First-principles data

Crystal; Symmetry; System; Theory; Remark; Result; measured
N3ReV5; Cm; -; DFT-r2SCAN; -; "density 8.43 g/cm³; energy above competing phases 174 meV/atom; cohesive energy 5.92 eV/atom; states at Fermi level 0.80 per eV per atom"; -
t-HfO2; -; -; DFT-r2SCAN; -; "highest vibration at Γ, without the longitudinal shift 676 cm⁻¹; strongest Raman line between 120 and 400 cm⁻¹ 313 cm⁻¹; scattering efficiency of the strongest Raman line between 120 and 400 cm⁻¹ 222.1 10⁻⁹ per cm and steradian; share of the strongest Raman line between 120 and 400 cm⁻¹ in the spectrum's area 55 %; scattering efficiency of all the Raman lines between 120 and 400 cm⁻¹, longitudinal ones aside 259.6 10⁻⁹ per cm and steradian"; HfO2 (P21/c): highest zone-centre phonon = 773 cm⁻¹ (Raman scattering)
Sb2Sn4Te; R-3m; -; r2SCAN, from the optical spectrum; -; plasma energy of the free electrons 3.37 eV; -
CoSSb; Pca21; -; r2SCAN+rVV10; -; computed least direct gap 0.84 eV; CoSSb (Pbca): band gap = 0.69 eV (polycrystal, Arrhenius slope of the intrinsic resistivity above 700 K)
BiIn2Te; P4/mmm; -; DFT-PBEsol; -; "density 7.98 g/cm³; energy above competing phases 24 meV/atom; states at Fermi level 0.39 per eV per atom"; -
CTaV; P3m1; spin-orbit: if heavy; the bands' velocities (r2SCAN, with PBEsol's spin-orbit correction); -; plasma energy in r2SCAN 2.62 eV; -
AgGdO3; Pbcm; -; DFT-r2SCAN; -; "density 7.64 g/cm³; energy above competing phases 16 meV/atom; cohesive energy 5.03 eV/atom"; -
As2PRu3Ti3; P-6; -; r2SCAN+rVV10; -; magnetic moment 0.00 μB/atom; -
(100)-oriented Ag surface; -; -; DFT-r2SCAN; -; work function 4.23 eV; work function = 4.64 eV (fcc, (100) face, photoelectric measurement)
B4Be3Na6O12; R3c; -; DFT-r2SCAN; without LO-TO splitting; highest zone-center phonon 1380 cm-1; -
Pt5SbTe2; I4/mmm; -; r2SCAN+D4; -; computed band gap 0.00 eV; -
BaLaAlTiO6; F-43m; -; DFT-HSE06; -; formation energy -3.28 eV/atom; -
B2C2Y; Pbam; spin-orbit: if heavy; anisotropic Eliashberg theory in r2SCAN; -; superconducting temperature by anisotropic Eliashberg theory in r2SCAN, with any correction for spin-orbit coupling 0.2 K; -
Ni5Sb5YZr3; P1; -; r2SCAN with independent particles and HSE06's gap; -; "spread of the onset of absorption between polarisations 0.16 eV; electronic permittivity by independent particles 16.56; limiting solar efficiency of a film 30 nm thick 8.2 %; absorption coefficient at 589 nm 36.53 per μm"; -
YSn2; Cmcm; -; rev-vdW-DF2; -; volume 26.0 Å³/atom; -
LiFe2CrV2O8; C2221; -; r2SCAN+U; -; "density 4.62 g/cm³; energy above competing phases 0 meV/atom"; -
HfMo4Nb5; R-3m; -; DFT-r2SCAN; -; volume 17.2 Å³/atom; -
Au2CdSe4Sn; C2/c; -; DFT-HSE06; -; computed least direct gap 0.55 eV; -
LiMgZr4N6; Pmmm; -; DFT-r2SCAN; -; resistivity at 300 K 43.4 μΩ cm; -
LaN4NaZr2; R-3m; temperature: 300, bands: hse06, carriers: electrons, doping: 19; AMSET without the carriers' screening of phonons (r2SCAN's bands fitted to HSE06's, with spin-orbit coupling); -; "mobility of electrons at 300 K by AMSET 48 cm²/(V s); mobility of electrons at 300 K by AMSET along the second-best axis 56 cm²/(V s); share of polar phonons in the pure crystal's scattering of electrons at 300 K 78 %; rate at which polar phonons scatter electrons in the pure crystal at 300 K 37.4 per ps; mobility with 10¹⁹ electrons per cm³ at 300 K by AMSET 38 cm²/(V s); conductivity with 10¹⁹ electrons per cm³ at 300 K by AMSET 60 S/cm"; -
CuNi2Sn3Zr3; P3m1; -; DFT-r2SCAN; -; bulk modulus 126 GPa; -
As3CuGeSi3; R3m; -; DFT-r2SCAN; -; computed band gap 0.00 eV; -
zinc-blende GeSi; F-43m; (100) surface; DFT-r2SCAN; may be polar; surface energy 1.33 J/m2; -
Al10CuNi2Zn2; Amm2; -; DFT-PBEsol; -; formation energy -0.20 eV/atom; -